First-principles data

NbZr2Sr3O9 in P-3m1, No. 164 by SevenNet-l3i5 (machine-learned potential) -> volume 14.4 Å³/atom
PbGe2Si3C6 in P31m, No. 157 by MACE-MPA-0 (machine-learned potential) -> bulk modulus 171 GPa
WGe2 in I4/mmm, (100) surface, 11.6 Å film by DFT-r2SCAN -> surface energy 2.06 J/m2
ordered CdS0.5Te0.5 in P3m1, No. 156, (11-20) slab, film thickness 6.5 Å by DFT-PBEsol -> ionization energy 5.64 eV
ordered In0.75Al0.25As in Cm, No. 8, (010) slab, film thickness 10.5 Å by DFT-PBEsol -> ionization energy 4.99 eV
PtSnS4 in P2/m, No. 10 by SevenNet-l3i5+D3(BJ) (machine-learned potential) -> lowest optical phonon at the zone centre (negative if imaginary) 81.12 cm⁻¹
Al2Ga2N3Sb in Pm, No. 6, neutral Ga vacancy defect (next to 1 N), 32-atom cell, μ_i = μ_i(pure element) by PET-OMat-S (machine-learned potential) -> defect formation energy 0.69 eV
NbHf5C6 in P-3m1, No. 164, neutral Hf vacancy defect (site 3 of 3), 48-atom cell, μ_i = μ_i(pure element) by DFT-PBEsol -> defect formation energy 8.56 eV
B1 niobium carbide by DFT-r2SCAN -> volume 11.3 Å³/atom; vs measured: volume 11.16 Å³/atom (diffraction)
wurtzite indium nitride in P63mc, No. 186, neutral N self-interstitial, cell size N_atoms = 36 by DFT-PBE -> largest shift of a host atom 0.663 Å
Sc7YN8 in R-3m, No. 166 by MACE-MPA-0 (machine-learned potential) -> energy of formation -1.91 eV/atom
InTaS2Se2 in P21/c by DFT-PBEsol -> lattice constant a 6.306 Å, lattice constant b 6.344 Å, lattice constant c 6.376 Å, density 6.778 g/cm³, mean distance to the nearest neighbour 2.484 Å, β of the conventional cell 95.85 °
Sc4In4AlGaN10 in Pm by DFT-PBEsol -> shear modulus (Hill average) 112.0 GPa, Young's modulus (Hill average) 283.6 GPa, highest zone-centre vibration of the computed cell 633.6 cm⁻¹, energy of mixing from Sc2In2AlN5 and Sc2In2GaN5 in the R3m structure 0.727 meV/atom, hole mass (harmonic mean over directions) 0.732 m_e
In2CS in R3m, neutral In vacancy (4-fold site), 28-atom cell, from the pure elements by SevenNet-l3i5 (machine-learned potential) -> defect formation energy 2.89 eV
SnNbTe4 in P2/m, No. 10, Bi dopant on a Sn site, sublattice concentration 1/4 by r2SCAN+D3(BJ)-ATM (remark: doubtful: it includes the strain energy of another functional's geometry) -> substitution energy 0.20 eV
SnO2 in I4/m, (100) surface, 16.2 Å film by DFT-r2SCAN (remark: doubtful: it includes the strain energy of another functional's geometry) -> surface energy 1.02 J/m2
Ni3Co3FeMn in P-4m2, No. 115, Cu dopant on a Co site (next to 4 Co, 4 Fe and 4 Ni), 16.7% Cu doping by AM05 -> density of states within about 0.4 eV of the Fermi level 1.156 states/eV per atom, spin polarisation near the Fermi level -9.44 %, net spin moment of the cell 21.23 μB, largest spin moment on one atom 2.719 μB
NbGaC2 in P63mc, No. 186 by HSE03 -> calculated widest gap near the Fermi level 0.585 eV, calculated gap between filled and empty levels 0.585 eV
ordered Al0.25Ga0.75N in Pm-3m, No. 221 by CHGNet 0.3.0 (machine-learned potential) -> energy of mixing from AlN and GaN in the Fm-3m structure 16.92 meV/atom
Li2AgNaSe2 in P-4m2, No. 115 by DFT-PBE -> volume 21.5 Å³/atom
3R-MoSSe in R3m, No. 160, nanosheet, 4-layer-thick film by PBE+D3(BJ) (remark: doubtful) -> ionization energy 5.72 eV
rhodium in Fm-3m, No. 225, (111) slab, film thickness 11.1 Å by DFT-r2SCAN -> work function 5.13 eV; vs measured: work function 5.46 eV (single crystal, (111) face, recommended value from a review of measurements)
YSc2N3 in I4/mmm by DFT-PBEsol (remark: doubtful) -> elastic constant C44 144.4 GPa, Poisson's ratio (Hill average) 0.198, longitudinal speed of sound in a polycrystal 8.781 km/s, transverse speed of sound in a polycrystal 5.386 km/s, elastic Debye temperature 766.8 K
bcc molybdenum, substitutional vanadium atom, sublattice concentration 1/32 by DFT-r2SCAN -> substitution energy -0.50 eV